crystal & symmetry & system & experiment & functional & remark & result \\
\hline
MoO3 & C2 & - & MoO3 (Pnma): formation enthalpy = -744.6 kJ/mol, or -1.929 eV/atom (298 K) & r2SCAN & - & formation energy -2.00 eV/atom \\
Au2Ti4N3 & P-3m1 & - & - & r2SCAN & - & bulk elastic modulus 207 GPa \\
TiTaFe4Al2 & P4/mmm & - & - & r2SCAN & the magnetic order is undecided & maximum on-site magnetic moment 0.34 μ_B; magnetisation μ0M 0.11 T; modulus of the electron spin polarization P(EF) 85 %; E(lowest non-FM order) − E(FM) 2 meV per magnetic atom \\
ErMoO4Cl & C2/m & - & - & HSE06 & 4f levels left out & calculated bandgap 3.74 eV \\
orthorhombic YFeO3 & Pnma & - & band gap = 2.6 eV & PBEsol & - & calculated bandgap 0.37 eV \\
Ta2CN(001) & I41/amd & - & - & r2SCAN & - & workfunction 3.42 eV \\
LiBe2GaSe4 & I-4 & - & - & r2SCAN & - & net spin moment 0.00 μB per atom \\
LiPr2Ni2(110) & P4/mbm & - & - & RPBE & on (110), next to Li, Ni and Pr & activation barrier Ea for N2(ads) dissociation calculated with the RPBE functional 0.68 eV; N2 dissociation TS energy (RPBE) -0.17 eV; RPBE dissociative adsorption energy of N2 (adjacent fragments) -1.67 eV \\
WMoSe2S2 & P-6m2 & - & - & r²SCAN+rVV10 & - & bulk elastic modulus 54 GPa \\
CsTaN2 & I-42d & (101) surface & - & r2SCAN & may be polar & surface energy γ 1.36 J m-2 \\
V2W3MoO17 & P-1 & - & - & r2SCAN & - & density 5.31 g/cm³; energy above the convex hull of competing phases 73 meV atom⁻¹; energy of cohesion 6.04 eV/atom \\
TbY3Au2As4 & P63/mmc & - & - & r2SCAN & 4f levels left out & calculated bandgap 0.00 eV \\
KGdHfO4 & Cmcm & - & - & r2SCAN & - & mean atomic volume 14.7 A^3/atom \\
TiFeSi2 & Pbam & double counting: fixed, kelvin: 600 & - & r²SCAN+DMFT at 600 K with a fixed double counting & - & magnetic-ion character at the poorer band edge in DMFT, set to 0 if gapless or if a wide band determines the gap 0.00 % \\
CsCu6O8 & C2/m & - & - & r2SCAN & - & formation energy -0.69 eV/atom \\
KIr2As2 & I4/mmm & - & - & r2SCAN & - & net spin moment 0.00 μB per atom \\
NaCaMgZrCo3Si3 & P4/nmm & - & - & r2SCAN & - & density 4.04 g/cm³; energy above the convex hull of competing phases 36 meV atom⁻¹; energy of cohesion 4.37 eV/atom; density of states at the Fermi level 0.51 per eV per atom \\
fluorite-type SrF2 & - & - & - & a hybrid's calculation of manganese's light (HSE06 ΔSCF on r²SCAN+U's structure, scaled to measurement) & - & Mn²⁺ emission energy 2.43 eV \\
pyrochlore La2Ti2O7(211) & - & - & - & r2SCAN & - & surface energy γ 1.41 J m-2 \\
Hf11Al3B16 & P-6m2 & - & - & r2SCAN & - & mean atomic volume 11.9 A^3/atom \\
MgSiTeO6 & P312 & - & - & r2SCAN & - & modulus of rigidity (G) 89 GPa; elastic modulus 222 GPa \\
Li2Mg11Cd4Ge2Te18 & C222 & - & - & r2SCAN & - & density 4.23 g/cm³; energy above the convex hull of competing phases 54 meV atom⁻¹; energy of cohesion 2.83 eV/atom \\
Mg3Zn15Ge2F40 & P1 & - & - & HSE06 & - & density 4.51 g/cm³ \\
GaAl3N4 & P63mc & - & Al0.75Ga0.25N (alloy, wurtzite, P63mc): band gap = 5.25 eV (film, 300 K, deep-UV photoluminescence) & HSE06 & - & calculated smallest direct gap 4.80 eV \\
Sm5Pt2Sb(001) & I4/mcm & another termination & - & r2SCAN & - & surface energy γ 0.77 J m-2 \\
AuVO3 & Pbcm & - & - & r2SCAN & - & mean atomic volume 16.4 A^3/atom \\
CoNi2(0001) & P-3m1 & - & - & r2SCAN & - & surface energy γ 1.97 J m-2 \\
MgTa2N4 & R-3 & - & - & r2SCAN & - & bulk elastic modulus 124 GPa \\
In2Ti4N3 & P-3m1 & - & - & r2SCAN & - & density 6.53 g/cm³; energy above the convex hull of competing phases 55 meV atom⁻¹; energy of cohesion 5.56 eV/atom; density of states at the Fermi level 0.45 per eV per atom \\
Nb5IrB4 & Pmmn & - & - & r2SCAN & - & density 9.40 g/cm³; energy above the convex hull of competing phases 71 meV atom⁻¹; energy of cohesion 7.13 eV/atom; density of states at the Fermi level 0.48 per eV per atom \\
PdF2 & I4/m & - & PdF2 (phase not stated): cohesive energy = 3.46 eV per atom (heats of formation); PdF2 (rutile, P42/mnm): density = 5.85 g/cm³ & r2SCAN & - & density 4.57 g/cm³; energy above the convex hull of competing phases 63 meV atom⁻¹; energy of cohesion 3.30 eV/atom \\
Cd14TiTe16 & P-42m & - & - & r²SCAN+rVV10 & - & mean atomic volume 34.6 A^3/atom \\